crystal & symmetry & theory & result & lab value \\
\hline
CsHg(NO$_3$)Cl$_2$ & P6$_3$/mmc, no. 194 & GW (G₀W₀@r2SCAN) & theoretical band gap 6.07 eV & band gap 3.1 eV \\
SrLa4In5 & P4/mmm & r2SCAN & mean Bader charge (Sr) 1.28 e; mean Bader charge (La) 1.20 e; mean Bader charge (In) -1.22 e & - \\